Simulation summary

ordered TiNb4Ge1.5Si1.5 (#1), neutral antisite Ge on the Nb sublattice (Ge_Nb) (site 2 of 4), 32-atom cell
functional: r2SCAN+D3(BJ)-ATM+SOC
near-Fermi-level density of states (DOS, window half-width ≈ 0.4 eV): 0.589 states/eV per atom

MnFeAs(10-10) surface (#189), 16.1 Å film
functional: HISS
calculated energy band gap: 0.00 eV

lithium hexahydridoplatinate(IV) (Li2PtH6) (#225)
functional: AM05
calculated largest energy gap near the Fermi level: 2.604 eV
calculated E_gap (HOMO-LUMO): 2.604 eV

Ba3LaAg4(110) surface (#123), 13.9 Å film
functional: optB88-vdW
near-Fermi-level density of states (DOS, window half-width ≈ 0.2 eV): 0.995 states/eV per atom

Rb2WBr6 (Fm-3m), (111) surface, 6.0 Å film
functional: r2SCAN+SOC
near-Fermi-level density of states (DOS, window half-width ≈ 0.2 eV): 1.071 states/eV per atom

SrRh2Zn2 (I4/mmm), (100) surface, 10.6 Å film
functional: DFT (PBEsol)
electron work function: 4.03 eV

ordered ZnSe0.5Te0.5(010) surface (#8), 6.2 Å film
functional: MACE-MPA-0+D3(BJ) (machine-learned potential)
specific surface energy: 0.47 J m⁻²

Hg3ZnSe2Te2 (Pm)
functional: r2SCAN meta-GGA
unit cell dimension a: 7.685 Å
unit cell dimension b: 4.393 Å
unit-cell edge length c: 7.724 Å

Sr2Cu2ZnO2S2 (#139), Cl incorporated on the S sublattice (Cl_S), 25% Cl
functional: vdW-DF2
remark: doubtful
calculated largest energy gap near the Fermi level: 0.339 eV
measured: undoped Sr2Cu2ZnO2S2 (I4/mmm): band gap 2.7 eV

mercuric selenide (HgSe) (#62), 2D slab, 3 layers
functional: rev-vdW-DF2
IP: 5.20 eV
measured: HgSe (F-43m): ionisation energy 5.8 eV (photoelectric threshold)

Ta2NbIr (#131), neutral Nb vacancy (V_Nb), 32-atom cell
functional: HSE12s
near-Fermi-level density of states (DOS, window half-width ≈ 0.4 eV): 0.482 states/eV per atom

BaCaMgMoO6 (#216)
functional: DFT-LDA
volume: 12.1 Å3/atom

arsenic(III) telluride (As2Te3), Cl incorporated on the Te sublattice (Cl_Te) (3-fold site) in a sheet, 8.33% Cl
functional: r2SCAN+D3(BJ)
remark: doubtful
electron work function: 4.36 eV

Ti4Fe(100) surface (#87), 10.6 Å film
functional: HSE06 hybrid DFT
calculated energy band gap: 0.00 eV

ordered HfPtSe2.5Te1.5 (#6), Sb incorporated on the Se sublattice (Sb_Se) (site 3 of 5), 1 in 10
functional: PET-OMat-S (machine-learned potential)
remark: doubtful: it includes the strain energy of another functional's geometry
substitutional energy: 1.71 eV

HfNiAuAl (#164), Ta incorporated on the Hf sublattice (Ta_Hf), 1 in 8
functional: HSE06 hybrid DFT
substitutional energy: 1.34 eV

HfNb2N3 (#187), H incorporated on the N sublattice (H_N) (site 1 of 3), 1 in 24
functional: r2SCAN meta-GGA
unit cell dimension a: 3.024 Å
unit-cell edge length c: 16.60 Å
avg. dopant–NN distance (6 neighbors): 2.232 Å
volumetric strain based on volume per atom: 0.038 %

KCNS(010) surface (#57), 6.6 Å film
functional: vdW-DF-C09
electron affinity: 1.61 eV

AlSiP3(100) surface (#62), 5.9 Å film
functional: WC
remark: doubtful: the cells may differ in a second way, such as a distortion that only some of them made, so their differences needn't come from the stated change
calculated Eg^dir: 1.285 eV

ScRuIn (#189)
functional: MS1
near-Fermi-level density of states (DOS, window half-width ≈ 0.2 eV): 0.756 states/eV per atom

HfMoSi(10-10) surface (#189), 6.1 Å film
functional: DFT (PBEsol)
specific surface energy: 2.64 J m⁻²

WCoPt2 (#139), Hf incorporated on the W sublattice (Hf_W), 1 in 9
functional: PET-OMat-S (machine-learned potential)
substitutional energy: -2.55 eV

Hf2C(10-11) surface (#166), 11.1 Å film
functional: DFT (PBEsol)
specific surface energy: 2.60 J m⁻²

NbNiAl2 (#123), Si incorporated on the Al sublattice (Si_Al), 1 in 16
functional: SCAN+rVV10
remark: doubtful: it includes the strain energy of another functional's geometry
substitutional energy: 0.35 eV